DFT results

compound; space group; system; theory; calculated energy band gap [eV]; experimental value
Fe1 Ni1; -; (110)-oriented film, ≈10 Å thick, Fe → Al substitution at the outermost Fe sites; GGA-PBEsol; 0.0; -
tetragonal Al3 Rh1; P4/mmm; -; GGA-PBEsol; 0.0; -
SnSi4C5; Cm; -; mBJ; 1.1; -
Pb2TeS; R-3m; (11-20) surface, 6.7 Å film; GGA-PBE; 0.0; -
monoclinic Bi1 Sb1 Te3; C2/m; -; HSE06@PBE; 0.5; -
monoclinic In1 N6 Sc2 Y3; Cm; -; GGA-PBEsol; 0.6; -
monoclinic Mo1 S2 Se2 W1; Cm; two-dimensional crystal, thickness 1 layer; HSE06@PBE; 2.3; Mo1 S2 Se2 W1 (alloy, P63/mmc): optical gap = 1.74 eV (nanostructure, UV-Vis absorbance)
epsilon-cobalt monosilicide; -; -; PW91; 0.0; -
trigonal As2 Ga1 In2 Sb1; P3m1; -; WC; 0.0; -
InAlPAs; R3m; (11-20) surface, 8.2 Å film; PBE+D3(BJ); 1.4; -
cubic perovskite barium metatitanate; -; -; WC; 1.7; band gap = 3.41 eV (thermal gap from high-temperature equilibrium conductivity (above 600 C), conductivity minimum vs PO2)
(10-10)-oriented wurtzite aluminium arsenide surface; P63mc; 10.4 Å thick film; HSE06@PBE; 2.2; bulk AlAs (F-43m): band gap = 2.23 eV (4 K)
PbCdSeTe; R3m; (11-20) surface, 8.5 Å film; HSE; 1.7; -
YBiI6; R3; -; HSE06@PBE; 3.7; -
ZrO2; P42/nmc; -; GGA-PBEsol; 4.0; band gap = 5.8 eV (tetragonal)
Mo1 Si2 Ti1; -; (100)-oriented film, thickness ≈ 8 Å, indices referred to the ordered cell, Hf substituted for the outermost Ti; GGA-PBE; 0.0; -